* SnCdMg₄S₆ (P2/m): r2SCAN mean atomic volume 19.3 Å³/atom
* orthorhombic Cu₂BaSe₂: r2SCAN mean atomic volume 21.7 Å³/atom [lab value: volume 21.75 Å³/atom (diffraction)]
* Al₂Sc₂YN₅ (I4/mmm): PET-OMat-S (machine-learned potential) mean atomic volume 11.3 Å³/atom
* SnGe₃Se₄ (I4/mmm): PBEsol mean atomic volume 22.8 Å³/atom
* GaCu₃Te₄ (I4̄2m): r2SCAN mean atomic volume 26.0 Å³/atom
* TiZr₄N₅ (R3̄m): WC mean atomic volume 11.4 Å³/atom
* PbCd₃SeTe₃ (P3m1): PET-OMat-S (machine-learned potential) mean atomic volume 37.2 Å³/atom
* AuZnNi₈Mg₂ (P4̄m2): r2SCAN mean atomic volume 12.4 Å³/atom
* CuSrSF (P4/nmm): SevenNet-0 (machine-learned potential) mean atomic volume 17.1 Å³/atom [lab value: volume 16.94 Å³/atom (diffraction)]
* TbMn4Au (F-43m): PBEsol (remark: not the ground state) mean atomic volume 14.1 Å³/atom
* In₂Au₅Cu (Pmm2), -2% (010) biaxial strain: r2SCAN mean atomic volume 17.8 Å³/atom
* GaIn₂Sc₂N₅ (R3̄m): r2SCAN+rVV10 mean atomic volume 11.4 Å³/atom
* Sn₂PdCu₃Ag₂ (Pm): PBEsol mean atomic volume 15.6 Å³/atom
* AlLi₂ (Cmcm): WC mean atomic volume 16.8 Å³/atom
* InBN₂ (C2/m): r2SCAN+rVV10 mean atomic volume 10.9 Å³/atom
* YZrPt6 (P4/mmm): PBEsol mean atomic volume 16.4 Å³/atom